At the r²SCAN+D3(BJ) level, a 2D form of HfZrTiS6 [R3] (thickness of 2 layers) shows a calculated band gap of 1.00 eV. According to DFT (PBEsol), gamma-SnF2(001) surface (8.2 Å thick film) has a calculated band gap of 3.61 eV. According to DFT-LDA, the (100) surface of perovskite MgGeO3 [Pnma] (10.3 Å film) has a calculated band gap of 2.06 eV. Measurements on bulk MgGeO3 (Pbca) find an optical gap of 5.68 eV (polycrystal, 295 K, diffuse reflectance). At the vdW-DF-cx level, Pd3Ni [C2/c] shows a calculated band gap of 0.00 eV. At the DFT (PBEsol) level, SiO2 [P6422] shows a calculated band gap of 5.52 eV. When SiO2 (phase not stated) is measured, the band gap is 9.0 eV (indirect). According to r2SCAN meta-GGA, RhCuAl4(100) surface [I422] (9.1 Å thick film) has a calculated band gap of 0.00 eV. At the DFT (PBEsol) level, hcp Mg(10-10) surface [P6_3/mmc] (5.5 Å thick film) shows a calculated band gap of 0.00 eV. As measured, bulk Mg (P63/mmc) has a band gap of 0 eV (a metal, no gap). At the HSE06 hybrid DFT level, CoNbO4(100) surface [C2/m] (17.3 Å thick film) (remark: doubtful: the cells may differ in a second way, such as a distortion that only some of them made, so their differences needn't come from the stated change) shows a calculated band gap of 2.59 eV.